Calculated properties

At the DFT-PBEsol level, the (100) surface of RhPdP in F-43m shows an E_surf of 1.43 J m-2. According to r2SCAN+rVV10, In2Ga2SiTe4 in C2 has a bulk modulus B of 36 GPa. At the DFT-r2SCAN level, hexagonal potassium tantalum oxide (KTaO2) in P63/mmc, #194 shows a calculated density of 8.35 g/cm³, a signed distance to the hull of all other phases (positive above) of 153 meV per atom and a cohesive energy (E_coh) of 5.92 eV per atom. At the DFT-r2SCAN level, tetragonal tantalum tungsten nitride (TaW3N) in P4/nmm, #129 shows an atomic volume of 13.8 Å³/atom. At the DFT-PBEsol level, the (20-23) surface of TiTa4N6 in P6322 shows an E_surf of 2.58 J m-2. According to DFT-r2SCAN, trigonal intermetallic ScZr3MoTc7 in P3m1, #156 has a calculated band gap Eg of 0.00 eV. According to a learned potential, harmonic, on a structure that the potential relaxed and DFT didn't, GeO2 in I-43m has a MLIP-predicted lowest ω_opt(Γ) (< 0 if imaginary) of 81 cm⁻¹, a MLIP highest zone-center phonon frequency without the non-analytical correction of 995 cm⁻¹, a minimum phonon frequency over cell-doubling q-points with a machine-learned interatomic potential (negative values denote imaginary frequencies) of 48 cm⁻¹, a most negative phonon frequency (MLIP, 0 if no imaginary modes) of 0 cm⁻¹, a phonon ω_max (MLIP) of 1002 cm⁻¹ and a mean phonon frequency ⟨ω⟩ (MLIP) of 443 cm⁻¹. In experiments on GeO2 (rutile-type, P42/mnm), the highest zone-centre phonon is 873 cm⁻¹ (300 K, micro-Raman spectroscopy). According to DFT-HSE06, monoclinic AuSbS2 in C2/c, #15 has a calculated lowest direct bandgap of 2.10 eV and a bandgap calculated with spin–orbit coupling (SOC) of 2.01 eV. According to G0W0 from r2SCAN, orthorhombic magnesium niobium oxide (Mg6NbO8) in Cmmm, #65 has a calculated G₀W₀ quasiparticle gap to which the spectrum is aligned of 2.62 eV and a calculated fundamental band gap from G₀W₀ of 2.62 eV. At the Boltzmann equation in PET-MAD, on a structure that the potential relaxed and DFT didn't level, tetragonal tin arsenide (Sn3As4) in I-42m, #121 (temperature: 300) shows a MLIP-BTE fraction of phonon thermal conductivity arising from intermode tunneling at 300 K of 1.00 %, a τ_4ph⁻¹/τ_tot⁻¹ for heat-carrying phonons at T = 300 K (machine-learned potential, Boltzmann equation) of 10.0 %, a phonon mean free path at 50% cumulative lattice thermal conductivity at 300 K (BTE, machine-learning potential) of 104.5 nm, a MLIP lattice thermal conductivity in the a direction at 300 K from the phonon BTE of 8.01 W m-1 K-1, a lattice contribution to the thermal conductivity along b at 300 K (Boltzmann transport, ML interatomic potential) of 8.01 W m-1 K-1 and a c-axis lattice thermal conductivity at 300 K from the Boltzmann transport equation with a machine-learned potential of 9.64 W m-1 K-1. At the DFT-r2SCAN level, La2(SeO3)3 in P-1 shows a calculated density of 4.91 g/cm³, a signed distance to the hull of all other phases (positive above) of 30 meV per atom and a cohesive energy (E_coh) of 4.94 eV per atom. At the Boltzmann equation in the hybrid HSE06 level, monoclinic CuPbTlGeO4 in P21/c, #14 (temperature: 300) (remark: relaxed again to a volume 9% larger than its try's) shows an average κL at 300 K (HSE06, BTE) of 0.42 W m-1 K-1, a smallest eigenvalue of κ_lat (HSE06, phonon BTE, T = 300 K) of 0.26 W m-1 K-1, a HSE06 Boltzmann-transport lattice thermal conductivity anisotropy (highest/lowest direction) at 300 K of 2.29, a mean phonon Γ/ω (HSE06, 300 K) of 6.2 % and a relative coherence contribution to the lattice thermal conductivity at 300 K (HSE06) of 48 %. At the DFT-r2SCAN level, Na3AlF6 in R3 shows a calculated density of 2.93 g/cm³, a signed distance to the hull of all other phases (positive above) of 14 meV per atom and a cohesive energy (E_coh) of 4.60 eV per atom. In experiments on Na3AlF6 (cryolite, P21/c), the density is 3 g/cm³. At the DFT-PBEsol level, hexagonal Mo4Nb3Sr3S14F3 in P-6, #174 (compare: elements) shows a GGA-PBEsol bandgap Eg of 1.24 eV. At the DFT-r2SCAN level, tetragonal calcium technetium ruthenium germanide (CaTcRuGe2) in I-4m2, #119 shows an atomic volume of 18.3 Å³/atom. According to r2SCAN+rVV10, rhombohedral ErOCl in R-3m, #166 has a shear modulus of elasticity of 24 GPa and an E of 62 GPa.